Formula & Space group & Case & Theory & Result & lab value \\
\hline
Zr2RuC & P6_3/mmc, No. 194 & - & GGA-PBEsol & elastic constant C33 352.8 GPa; elastic constant C44 60.86 GPa; Poisson's ratio (Hill average) 0.311; longitudinal speed of sound in a polycrystal 6.075 km/s; transverse speed of sound in a polycrystal 3.183 km/s; elastic Debye temperature 428.0 K & - \\
GaAlO3 & R3m & -1% biaxial strain in the (0001) plane & PBE+D3(BJ) & elastic constant C33 75.71 GPa; elastic constant C44 38.32 GPa; energy relative to the unstrained cell 1.870 meV/atom; mean in-plane stress, positive in tension -3.078 GPa; Poisson's ratio (Hill average) 0.303; longitudinal speed of sound in a polycrystal 6.079 km/s & - \\
Hf2TaC3 & P-3m1, No. 164 & - & GGA-PBEsol & elastic constant C33 534.4 GPa; elastic constant C44 232.2 GPa; Drude plasma energy (mean over directions) 5.203 eV; Drude plasma energy (in the basal plane) 5.191 eV; Drude plasma energy (along c) 5.226 eV; resistivity times mean free path, ρλ (mean over directions) 13.30 10⁻¹⁶ Ω m² & - \\
ScInAlN3 & P3m1, No. 156 & - & LDA & elastic constant C33 460.1 GPa; elastic constant C44 119.6 GPa; Poisson's ratio (Hill average) 0.252; longitudinal speed of sound in a polycrystal 8.206 km/s; transverse speed of sound in a polycrystal 4.725 km/s; elastic Debye temperature 714.2 K & - \\
hexagonal HfB2 & - & - & GGA-PBEsol & elastic constant C33 478.2 GPa; elastic constant C44 280.0 GPa; Poisson's ratio (Hill average) 0.134; longitudinal speed of sound in a polycrystal 7.316 km/s; transverse speed of sound in a polycrystal 4.756 km/s; elastic Debye temperature 727.3 K & Poisson's ratio 0.12 (298 K), Debye temperature 499 K (calorimetric, low temperature, acoustic modes only convention, low-temperature heat capacity) \\
w-BN & P63mc & - & GGA-PBEsol & elastic constant C33 1052 GPa; elastic constant C44 333.1 GPa; Poisson's ratio (Hill average) 0.123; Vickers hardness (empirical estimate) 58.82 GPa; longitudinal speed of sound in a polycrystal 16.09 km/s; transverse speed of sound in a polycrystal 10.55 km/s & Knoop hardness 3400 kgf/mm² (wurtzite), longitudinal speed of sound 16000 m/s (wurtzite, orientational average, inelastic X-ray scattering), transverse speed of sound 11.45 km/s (wurtzite, orientational average, inelastic X-ray scattering); BN (cubic, F-43m): Poisson's ratio 0.15 \\
Nb4Al2CN & P-3m1 & - & r²SCAN & elastic constant C33 335.0 GPa; elastic constant C44 148.4 GPa; Poisson's ratio (Hill average) 0.252; longitudinal speed of sound in a polycrystal 7.326 km/s; transverse speed of sound in a polycrystal 4.217 km/s; elastic Debye temperature 575.2 K & - \\
wurtzite ZnS & P6_3mc, No. 186 & +1% (0001) biaxial strain & GGA-PBEsol & elastic constant C33 143.9 GPa; elastic constant C44 28.72 GPa; energy relative to the unstrained cell 1.311 meV/atom; mean in-plane stress, positive in tension 1.558 GPa; Poisson's ratio (Hill average) 0.304; longitudinal speed of sound in a polycrystal 5.362 km/s & unstrained ZnS (P63mc): C33 140.8 GPa, C44 28.6 GPa, Poisson's ratio 0.31 (single crystal); unstrained ZnS (sphalerite, F-43m): longitudinal speed of sound 5.31 km/s \\